scandium aluminate (space group R3̄c) / DFT (r2SCAN) / lattice constant a: 5.118 Å / lattice constant c: 12.45 Å / density: 4.230 g/cm³ / mean distance to the nearest neighbour: 1.911 Å / shortest distance from Al to another atom: 1.882 Å [measured: ScAlO3 (perovskite, Pnma): density = 4.28 g/cm³]
Ga₆P₄SbAs (space group Cm) / DFT (PBEsol) / mean distance from the Ga site to its 4 nearest neighbours: 2.420 Å
AgRu (space group P6̄m2) / PET-OMat-S (machine-learned potential) / volume: 15.6 Å³/atom
PtNi3GeSi3 (space group Pm), at 8 GPa / DFT (r2SCAN) / calculated band gap: 0.00 eV
Fe6Ga2C (space group P4/mmm) / WC / magnetic moment: 1.14 μB/atom
Zn₆As₃P (space group R3̄m) / DFT (PBEsol) / density of states within about 0.2 eV of the Fermi level: 0.192 states/eV per atom
Zr3TiO8 (space group C222) / r2SCANh / calculated smallest direct gap: 4.286 eV
Sn₂GeMgO₄, 2D sheet, -0.8% uniaxial strain along a shortest lattice vector / DFT (PBEsol) / electron effective mass: 0.59 m_e
TlGaTeSe (space group P4/mbm) / DFT (PBE) (remark: doubtful: it includes the strain energy of another functional's geometry) / formation energy: -0.44 eV/atom
C14 HfAl₂ (space group P6₃/mmc), +1% biaxial strain in the (0001) plane / DFT (r2SCAN) (remark: doubtful: the average over energy may be far from the value at the Fermi level itself, and can even change the other way) / density of states within about 0.4 eV of the Fermi level: 0.333 states/eV per atom
TiNiP2S6 (space group C2) / vdW-DF-cx / formation energy: -0.62 eV/atom
antimony sulfide, 2D sheet, +1.6% uniaxial strain along a shortest lattice vector / BLYP / ionization potential: 5.74 eV
MnFeNi₂ (space group Pmmm), +2% biaxial strain in the (001) plane / LDA (VWN) / magnetic moment: 0.00 μB/atom
GeSi11 (space group P3m1) / DFT (PBEsol) (remark: doubtful: the gap is so narrow that the bands may be inverted) / electron effective mass: 0.28 m_e
Ga4Se3S, sheet, -1% biaxial strain in its plane / HSEsol / calculated smallest direct gap: 3.277 eV
Ni₄GeSi₃ (space group R3), -3% biaxial strain in the (0001) plane / DFT (PBE) / lattice constant a: 6.241 Å / lattice constant c: 8.321 Å / density: 6.952 g/cm³ / mean distance to the nearest neighbour: 2.353 Å / shortest distance from Ge to its first shell of neighbours: 2.447 Å / longest distance from Ge to its first shell of neighbours: 2.552 Å
CuAg₂TeS₃Cl (space group Cm) / DFT (PBEsol) / volume: 22.3 Å³/atom
CdPdAl₂ (space group Fm3̄m) / DFT (r2SCAN) / volume: 16.2 Å³/atom
Hf₂ZrCP (space group R3m) / DFT (PBEsol) / formation energy: -0.84 eV/atom
GdCuSn (space group P63mc), -1% uniaxial strain along [1-100] / DFT (PBEsol) / calculated band gap: 0.00 eV
In₂GaN₃ (space group Pm), -1.2% uniaxial strain along [010] / DFT (PBEsol) / lattice constant a: 5.956 Å / lattice constant b: 3.358 Å / lattice constant c: 8.382 Å / density: 6.764 g/cm³ / mean distance to the nearest neighbour: 2.032 Å / shortest distance from Ga to its first shell of neighbours: 1.957 Å
Hf₄S₇Se (space group R3m) / MACE-MPA-0 (machine-learned potential) / bulk modulus: 41 GPa
Si₅C₄Ge (space group I4̄), +1% biaxial strain in the (001) plane / DFT (PBE) / volume: 12.4 Å³/atom
SnSe₂O₆ (space group P2₁/c) / DFT (PBE) / volume: 16.0 Å³/atom
HgZn₇Se₄S₄ (space group Pm) / DFT (PBE) / lattice constant a: 6.928 Å / lattice constant b: 3.992 Å / lattice constant c: 13.11 Å / density: 5.048 g/cm³ / mean distance to the nearest neighbour: 2.407 Å / β of the conventional cell: 90.16 °
WTiS₂Te₂ (space group P6̄m2) / PBE+D3(BJ) / magnetic moment: 0.06 μB/atom
SnSiC2 (space group P-4m2), on the lattice of GeSiC2 / DFT (LDA) (remark: without LO-TO splitting) / highest zone-center phonon: 866 cm-1
barium manganese fluoride (space group Cmc2₁), spins ferromagnetic / DFT (PBEsol) / magnetic moment: 0.83 μB/atom
Y₂Sc₃N₅ (space group R3̄m), +0.5% biaxial strain in the (0001) plane / DFT (LDA) / volume: 12.2 Å³/atom
NbSi4C3Ge2 (space group P3m1), at 3 GPa / GFN1-xTB (tight binding) / density of states within about 0.2 eV of the Fermi level: 0.511 states/eV per atom
rock-salt indium arsenide (space group Fm3̄m) / SevenNet-l3i5 (machine-learned potential) / shear modulus (Hill average): 21.51 GPa / Young's modulus (Hill average): 57.44 GPa / elastic constant C11: 103.1 GPa / elastic constant C12: 35.47 GPa / elastic constant C44: 15.76 GPa / Poisson's ratio (Hill average): 0.335 [measured: InAs (F-43m): shear modulus = 29.5 GPa (isotropic average of measured elastic constants), Young's modulus = 74 GPa, Poisson's ratio = 0.28 (polycrystal)]
Zn₂ZrTiO₆ (space group C2/m) / DFT (PBEsol) / calculated smallest direct gap: 2.594 eV